Volume: theory against experiment

Cd5V3O(PO4)6 (C2/c)
- calculated, r²SCAN+U: 12.07 Å³/atom
- expt.: 11.98 Å³/atom (diffraction)

half-Heusler ErAuSn (F-43m)
- calculated, GGA-PBEsol: 24.6 Å³/atom
- calculated, r²SCAN+rVV10: 24.13 Å³/atom
- calculated, SevenNet-0 (machine-learned potential): 25.17 Å³/atom
- calculated, PET-OMat-S (machine-learned potential): 24.91 Å³/atom
- calculated, r2SCAN meta-GGA: 24.38 Å³/atom
- calculated, PBEsol+U: 23.95 Å³/atom
- expt.: 24.02 Å³/atom (diffraction)

C2H3N3O5SZn2 (Pnma)
- calculated, r²SCAN+rVV10: 10.53 Å³/atom
- expt.: 10.74 Å³/atom (90 K, diffraction)

chalcopyrite AgAlSe2
- calculated, r²SCAN-L: 24.8 Å³/atom
- calculated, GGA-PBEsol: 24.08 Å³/atom
- calculated, r²SCANh: 24.57 Å³/atom
- calculated, PBE0: 24.77 Å³/atom
- calculated, HSE06 hybrid DFT: 24.74 Å³/atom
- calculated, r2SCAN meta-GGA: 24.61 Å³/atom
- calculated, GGA-PBE: 25.26 Å³/atom
- calculated, rMS-RPBEl: 25.12 Å³/atom
- expt.: 23.83 Å³/atom (diffraction)

C8H7NO3S (P21/m)
- calculated, r²SCAN+rVV10: 10.11 Å³/atom
- expt.: 10.72 Å³/atom (173 K, diffraction)

NdMn2O5 (Pbam)
- calculated, r²SCAN+U: 11.64 Å³/atom
- expt.: 11.40 Å³/atom (293 K, diffraction)

Sr5Zr3F22 (P21212)
- calculated, r2SCAN meta-GGA: 13.5 Å³/atom
- expt.: 13.49 Å³/atom (diffraction)

Rb2HfF6 (P-3m1)
- calculated, PET-OMat-S (machine-learned potential): 18.39 Å³/atom
- calculated, r²SCAN-L: 16.79 Å³/atom
- calculated, GGA-PBE: 18.37 Å³/atom
- calculated, r2SCAN meta-GGA: 17.12 Å³/atom
- calculated, HSE06 hybrid DFT: 18.11 Å³/atom
- calculated, PBE0: 18.1 Å³/atom
- calculated, r²SCAN+rVV10: 16.52 Å³/atom
- calculated, GGA-PBEsol: 17.17 Å³/atom
- expt.: 17.43 Å³/atom (diffraction)

C12H12S4 (P21/c)
- calculated, r²SCAN+D3(BJ): 10.02 Å³/atom
- calculated, rVV10: 10.06 Å³/atom
- calculated, DFT-LDA: 9.139 Å³/atom
- calculated, HSE06+D3(BJ): 10.11 Å³/atom
- calculated, r²SCAN+D3(BJ)-ATM: 10.16 Å³/atom
- calculated, PET-MAD-S 1.6+D3(BJ) (machine-learned potential): 10.09 Å³/atom
- expt.: 10.66 Å³/atom (296 K, diffraction)

fcc PdH
- calculated, HSE06 hybrid DFT: 8.56 Å³/atom
- calculated, GGA-PBE: 8.82 Å³/atom
- calculated, revTPSS: 8.5 Å³/atom
- calculated, SCAN: 8.53 Å³/atom
- calculated, PBE0: 8.57 Å³/atom
- calculated, r2SCAN meta-GGA: 8.62 Å³/atom
- calculated, GGA-PBEsol: 8.44 Å³/atom
- calculated, vdW-DF-cx: 8.51 Å³/atom
- expt.: 8.12 Å³/atom (diffraction)

AgVP2S6 (P2/c)
- calculated, rev-vdW-DF2: 19.98 Å³/atom
- calculated, r²SCAN+rVV10: 20.47 Å³/atom
- calculated, r2SCAN meta-GGA: 21.62 Å³/atom
- calculated, r²SCAN+D3(BJ): 20.07 Å³/atom
- expt.: 20.47 Å³/atom (diffraction)

hexagonal Na3Sb
- calculated, PBE+D2: 27.16 Å³/atom
- calculated, HSE06 hybrid DFT: 29.15 Å³/atom
- calculated, GGA-PBE: 29.82 Å³/atom
- calculated, optB86b-vdW: 29.08 Å³/atom
- calculated, BLYP: 30.61 Å³/atom
- calculated, GGA-PBEsol: 28.83 Å³/atom
- calculated, DFT-LDA: 27.27 Å³/atom
- calculated, r2SCAN meta-GGA: 29.03 Å³/atom
- expt.: 29.48 Å³/atom (diffraction)